Calculated properties

In experiments on BaNb2O6 (C2221), the band gap is 3.84 eV (powder, diffuse reflectance). Within r2SCAN, BaNb2O6 in C2/m is found to have a computed maximum gap around the Fermi energy of 3.939 eV and a computed E$_{LUMO}$ − E$_{HOMO}$ of 3.939 eV.
Te$_{\mathrm{Hg}}^{0}$ (next to 2 S and 2 Te) in Hg$_3$STe$_2$ in Cm, #8 (36-atom simulation cell) was studied in HSE06, where its computed maximum gap around the Fermi energy equals 0.222 eV and its computed E$_{LUMO}$ − E$_{HOMO}$ equals 0.222 eV.
Within HSE06, Cd8S3Se3Te2 in Pm is found to have a computed maximum gap around the Fermi energy of 1.285 eV and a computed E$_{LUMO}$ − E$_{HOMO}$ of 1.285 eV.
Within HSE06, V$_{\mathrm{Al}}^{0}$ (site 5 of 6) in Al$_6$As$_6$GaSb in R3m, #160 (42-atom simulation cell) is found to have a computed maximum gap around the Fermi energy of 0.435 eV, a computed E$_{LUMO}$ − E$_{HOMO}$ of 0.000 eV, a cell spin magnetic moment of 1 Bohr magnetons and a largest on-site spin moment of 0.329 Bohr magnetons.
Measurements on undoped ZnMoO4 (wolframite, P2/c) find a band gap of 3.22 eV. Within DD-r²SCANH, As$_{\mathrm{O}}$ (2-fold site) in β-zinc molybdenum oxide (substitution level 1/16) is found to have a computed maximum gap around the Fermi energy of 2.336 eV, a computed E$_{LUMO}$ − E$_{HOMO}$ of 2.336 eV, a cell spin magnetic moment of 1 Bohr magnetons and a largest on-site spin moment of 0.540 Bohr magnetons.
Co$_{\mathrm{Al}}$ (4-fold site) in brownmillerite-type C2A (substitution level 1/8) was studied in HSE06, where its computed maximum gap around the Fermi energy equals 3.077 eV, its computed E$_{LUMO}$ − E$_{HOMO}$ equals 3.077 eV, its cell spin magnetic moment equals 4 Bohr magnetons and its largest on-site spin moment equals 2.953 Bohr magnetons.
Measurements on undoped Ba5O15Ta4 (hexagonal layered perovskite, P-3m1) find an optical gap of 3.97 eV (powder, 298 K, UV-vis diffuse reflectance). Gd$_{\mathrm{Ba}}$ (site 1 of 3) in hexagonal perovskite Ba$_5$O$_{15}$Ta$_4$ (substitution level 1/5) was studied in HLE17, where its computed maximum gap around the Fermi energy equals 3.080 eV and its computed E$_{LUMO}$ − E$_{HOMO}$ equals 0.000 eV.
Sn$_{\mathrm{Bi}}$ in AsBiLi$_2$Mg$_2$ in P$\bar{4}$m2, #115 (12.5% Sn doping) was studied in PBEsol, where its computed maximum gap around the Fermi energy equals 0.328 eV and its computed E$_{LUMO}$ − E$_{HOMO}$ equals 0.000 eV.
Be$_{\mathrm{Zn}}^{0}$ (site 2 of 3) in Be$_2$Se$_5$Zn$_3$ in R3m, #160 (40-atom simulation cell) was studied in HISS, where its computed maximum gap around the Fermi energy equals 3.527 eV and its computed E$_{LUMO}$ − E$_{HOMO}$ equals 3.527 eV.
Si substituting for B (4-fold site) in B2NP in Pmn21 (1 in 32) was studied in r2SCAN, where its computed maximum gap around the Fermi energy equals 0.228 eV and its computed E$_{LUMO}$ − E$_{HOMO}$ equals 0.000 eV.
ordered In$_{0.25}$Ga$_{0.75}$P$_{0.5}$Sb$_{0.5}$ in P$\bar{4}$m2, #115 was studied in PBE0-1/3, where its computed maximum gap around the Fermi energy equals 1.938 eV and its computed E$_{LUMO}$ − E$_{HOMO}$ equals 1.938 eV.
Within HSE06, V$_{\mathrm{O}}^{0}$ (site 2 of 4) in CdO$_7$Zn$_6$ in Imm2, #44 (28-atom simulation cell) is found to have a computed maximum gap around the Fermi energy of 1.347 eV and a computed E$_{LUMO}$ − E$_{HOMO}$ of 1.347 eV.
When MnSb2O6 (P321) is measured, the band gap is 1.78 eV (nanostructure, photoacoustic spectroscopy). When MnSb2O6 (trigonal chiral P321) is measured, the ordered moment is 4.6 μB (for Mn, 2.6 K, neutron powder diffraction). PbSb2O6-type manganese(II) antimonate was studied in HSE06, where its computed maximum gap around the Fermi energy equals 2.398 eV, its computed E$_{LUMO}$ − E$_{HOMO}$ equals 2.398 eV and its largest on-site spin moment equals 4.633 Bohr magnetons.
Within TASK, H$_{\mathrm{i}}^{0}$ in AgCN$_4$H$_4$ in P$\bar{1}$, #2 (40-atom simulation cell) is found to have a computed maximum gap around the Fermi energy of 1.466 eV and a computed E$_{LUMO}$ − E$_{HOMO}$ of 1.466 eV.
Within TASK, KLiMgO$_2$ in C2/m, #12 is found to have a computed maximum gap around the Fermi energy of 6.381 eV and a computed E$_{LUMO}$ − E$_{HOMO}$ of 6.381 eV.
Within AM05, ordered In$_{0.2}$Ga$_{0.8}$P$_{0.8}$As$_{0.2}$ in Cm, #8 is found to have a computed maximum gap around the Fermi energy of 1.316 eV and a computed E$_{LUMO}$ − E$_{HOMO}$ of 1.316 eV.
Within PBEsol, Ca$_4$IrO$_6$ in R$\bar{3}$c, #167 is found to have a computed maximum gap around the Fermi energy of 2.500 eV and a computed E$_{LUMO}$ − E$_{HOMO}$ of 0.000 eV.
Within r²SCANh, La2GeMoO8 in I-4 is found to have a computed maximum gap around the Fermi energy of 3.671 eV and a computed E$_{LUMO}$ − E$_{HOMO}$ of 3.671 eV.
V$_{\mathrm{S}}^{0}$ (site 3 of 4) in a sheet of Hf$_2$S$_4$Se$_2$Zr (27-atom simulation cell) was studied in PBEsol, where its computed maximum gap around the Fermi energy equals 0.955 eV and its computed E$_{LUMO}$ − E$_{HOMO}$ equals 0.000 eV.
Within HSE06, Sn$_{\mathrm{Sb}}$ in Ag$_3$SbTe$_4$ in Pmn2$_1$, #31 (substitution level 1/4) is found to have a computed maximum gap around the Fermi energy of 0.549 eV and a computed E$_{LUMO}$ − E$_{HOMO}$ of 0.000 eV.
In experiments on undoped MgTi2O5 (Cmcm), the band gap is 3.6 eV (298 K). Within HSEsol, Zr$_{\mathrm{Ti}}$ in pseudobrookite-type magnesium dititanate (substitution level 1/12) is found to have a computed maximum gap around the Fermi energy of 4.539 eV and a computed E$_{LUMO}$ − E$_{HOMO}$ of 4.539 eV.
Within HSE06, V$_{\mathrm{Lu}}^{0}$ in LuTaO$_4$ (lutetium orthotantalate) in P2$_1$/c, #14 (48-atom simulation cell) is found to have a computed maximum gap around the Fermi energy of 2.667 eV, a computed E$_{LUMO}$ − E$_{HOMO}$ of 2.333 eV, a cell spin magnetic moment of 3 Bohr magnetons and a largest on-site spin moment of 0.822 Bohr magnetons.
Ba2SrV2O8 in R-3m was studied in RS-DDH, where its computed maximum gap around the Fermi energy equals 6.186 eV and its computed E$_{LUMO}$ − E$_{HOMO}$ equals 6.186 eV.
Al$_{\mathrm{In}}$ (site 3 of 3) in ordered Sc$_{0.375}$In$_{0.375}$Ga$_{0.25}$N in Pm, #6 (substitution level 1/6) was studied in HSE06, where its computed maximum gap around the Fermi energy equals 2.600 eV and its computed E$_{LUMO}$ − E$_{HOMO}$ equals 2.600 eV.